Computed values

- RhPt5 (Cmmm): HSEsol Debye temperature from elastic constants 188.4 K
- trigonal BaFePtO6 (P-31c), fixed BaRuPtO6 cell: r²SCAN electronic DOS in a window of about ±0.4 eV centered on the Fermi energy 0.418 states/eV per atom, spin polarization near the Fermi level 48.26 %, largest atomic spin magnetic moment 2.462 μ_B
- orthorhombic PuSn2 (Cmmm): PBEsol+SOC magnetic moment 0.00 μ_B/atom
- rhombohedral SnGe4S3Te2 (R3m), +0.8% isotropic strain within the (0001) plane: HSE06 calculated band gap Eg 0.73 eV
- As2O2Te (I4/mmm): HSE12 V/N 15.4 A^3/atom
- PbZn2STe2 (Imm2): r²SCAN crystallographic density Dx 5.675 g cm⁻³, nearest-neighbor distance averaged over all atoms 2.598 Å, cell length a 4.216 Å, b lattice parameter 4.455 Å, c-axis length 19.48 Å, average distance from the Zn site to its 4 nearest neighbors 2.592 Å
- Pb2MgZnSe4 (Pmmm): HSEsol electronic DOS in a window of about ±0.2 eV centered on the Fermi energy 0.089 states/eV per atom
- rhombohedral ZnH12TeO9 (R3): PBEsol lowest Γ-point phonon frequency excluding acoustic modes (imaginary reported as negative) 81.43 cm⁻¹, ⟨ε∞⟩ 2.944, mean long-wavelength refractive index 1.716, birefringence (ne − no) -0.008
- tetragonal PtB (I4/mmm): PBEsol electronic DOS in a window of about ±0.2 eV centered on the Fermi energy 0.095 states/eV per atom
- monoclinic AsCl5 (C2/m), pressure: 2 GPa: LDA electron effective mass 0.47 m0
- C10H8Cl2CuI2N2 (P-1), +1% uniaxial strain along [100]: HSEsol calculated band gap Eg 2.87 eV
- orthorhombic La4GeP2Se (Imma): r²SCAN ΔEf -1.77 eV per atom
- L21 MnNi2Sb: PBEsol electronic DOS in a window of about ±0.2 eV centered on the Fermi energy 0.550 states/eV per atom, avg. Fermi velocity vF 4.542 10⁵ m/s, spin polarization near the Fermi level -11.16 %, largest atomic spin magnetic moment 3.493 μ_B
- AcRuCoO6 (P312): PBEsol calculated band gap Eg 0.00 eV
- Pb4ZnSeTe4 (I4/mmm): PBEsol V/N 31.2 A^3/atom
- Mg4Nb2O9 (P321), P321 order with 50% unlike pairs: MACE-MPA-0 (machine-learned potential) ΔEf -2.71 eV per atom; vs expt.: Mg4Nb2O9 (P-3c1): formation enthalpy = -4424 kJ/mol (powder, DSC heat of reaction of MgO with Nb2O5)
- hexagonal NpAlGa (P6/mmm), +3.6% isotropic strain within the (0001) plane: PBEsol strain perpendicular to the (0001) plane -2.255 %
- hexagonal Ti (P6/mmm): HSE06 V/N 16.9 A^3/atom; vs expt.: Ti (P63/mmc): volume = 17.64 Å³/atom (diffraction)
- NpAsS (P4/nmm): PBEsol cell length a 3.797 Å, c-axis length 7.933 Å, crystallographic density Dx 9.989 g cm⁻³, nearest-neighbor distance averaged over all atoms 2.717 Å, d_min(S–first shell) 2.733 Å, longest center-to-vertex distance in the S coordination polyhedron 2.736 Å; vs expt.: a = 3.883, c = 8.344 Å (ZrSiS type)
- Rh4Au2Ni5 (P-1): PBEsol calculated band gap Eg 0.00 eV
- tetragonal Na2ZnSnSe4 (I-42m), pressure: 1 GPa: GW (G0W0 from r²SCAN) calculated minimum direct band gap 3.132 eV
- monoclinic ordered Ge0.125Si0.875 (Cm), +1.6% isotropic strain within the (010) plane: PBEsol V/N 20.9 A^3/atom
- rhombohedral FeMn (R-3m): MEAM (force field) (remark: not the ground state) V/N 12.1 A^3/atom
- orthorhombic MnFe14Co (Cmmm): MEAM (force field) GH 83.37 GPa, Young's modulus (Voigt–Reuss–Hill average) 216.2 GPa, Poisson's ratio νH in the Hill approximation 0.297, longitudinal acoustic velocity (polycrystalline average) 6.034 km/s, transverse sound velocity vt of the polycrystalline aggregate 3.243 km/s, Debye temperature from elastic constants 474.5 K
- trigonal Al3B3N4As2 (P3m1), fixed Al3B3N4P2 cell: r²SCAN+rVV10 (remark: doubtful: the average over energy may be far from the value at the Fermi level itself, and can even change the other way) electronic DOS in a window of about ±0.4 eV centered on the Fermi energy 0.088 states/eV per atom
- CdGa4Sb4Se (R3m): r²SCAN V/N 28.9 A^3/atom
- MgNbCo4Ga2 (P4/mmm): MACE-MPA-0 (machine-learned potential) GH 72.83 GPa, Young's modulus (Voigt–Reuss–Hill average) 187.8 GPa, second-order elastic constant C11 274.2 GPa, second-order elastic constant C12 54.64 GPa, second-order elastic constant C13 118.6 GPa, second-order elastic constant C33 205.7 GPa
- CaCrIrGe2 (I-4m2): PBEsol ΔEf -0.46 eV per atom
- tetragonal Fe5RhNi2 (I4/mmm), fixed Fe5RhPt2 cell: PBEsol nearest-neighbor distance averaged over all atoms 2.612 Å, average distance from the Ni site to its 12 nearest neighbors 2.622 Å
- orthorhombic Sr4In2Cu6Sn3Ge5 (Fmm2): PET-MAD-S 1.6 (machine-learned potential) (remark: without LO-TO splitting) highest optical phonon frequency at Γ 227 cm⁻¹
- rhombohedral InGa6P3As4 (R3m): PBEsol reciprocal of the direction-averaged inverse hole effective mass 0.127 m0
- rhombohedral SrBiFeTiO6 (R3): PBEsol (remark: not the ground state) magnetic moment 0.50 μ_B/atom